NiAl (Pm-3m), (2 -1 1) surface, unreconstructed, vicinal to Al-ended (100), third lowest-energy edge termination in PBEsol at midway chemical potentials, whose least coordinated atom is Al with 4 neighbours, with 1 more Al atom per period than the crystal and its terraces would have
functional: r²SCAN+rVV10 on rescaled PBEsol geometries
remark: not checked against measurements
work function: 4.53 eV

cubic cobalt disilicide (Fm-3m, #225), (110)-oriented surface
functional: rev-vdW-DF2
remark: not checked against measurements
work function: 5.11 eV
measured: CoSi2 (Fm-3m): work function 4.55 eV (polycrystal)

VSi2 (P6222), (11-20) surface, outer planes as cut: V2Si2/Si2/VSi2/V2Si4 at depths of 0.0/0.1/1.2/2.3 Å
functional: rev-vdW-DF2
remark: not checked against measurements
work function: 4.46 eV
measured: VSi2 (P6222): work function 3.2 eV (298 K)

hexagonal dipalladium silicide (P-62m, #189), (10-11)-oriented surface, outer planes as cut: Pd/Si/PdSi/Si at depths of 0.0/0.2/0.7/1.2 Å
functional: RPBE//rev-vdW-DF2
remark: not checked against measurements
work function: 4.46 eV
measured: Pd2Si (P-62m): work function 5.1 eV (approximate mid-value of reported values)

cubic Mo3Al (Pm-3n, #223), (211)-oriented surface, outer planes as cut: Mo2/Mo2/Al2Mo2/Mo2 at depths of 0.0/1.0/1.5/2.0 Å
functional: optB88-vdW//rev-vdW-DF2
remark: not checked against measurements
work function: 4.03 eV

Ti-doped Cu(111) with 0.25 ML Ti substituted in the surface layer
functional: r²SCAN+rVV10
remark: the added element's arrangement is assumed
work function: 4.34 eV

orthorhombic iridium monosilicide (Pnma, #62), (101)-oriented surface, outer planes as cut: Ir2/Ir2/Si/Si at depths of 0.0/1.7/1.9/2.5 Å, axes: 5.6 × 3.3 × 6.3 Å
functional: r²SCAN+rVV10//rev-vdW-DF2
remark: not checked against measurements
work function: 4.74 eV
measured: IrSi (Pnma): work function 5.08 eV (photoemission in UHV)

cubic ruthenium monoaluminide (Pm-3m, #221), (5 -1 1)-oriented surface, unreconstructed, vicinal to Al-ended (100), third lowest-energy edge termination in PBEsol at midway chemical potentials, whose least coordinated atom is Al with 7 neighbours, with 1 fewer Al atom per period than the crystal and its terraces would have
functional: RPBE on rescaled PBEsol geometries
remark: not checked against measurements
work function: 3.82 eV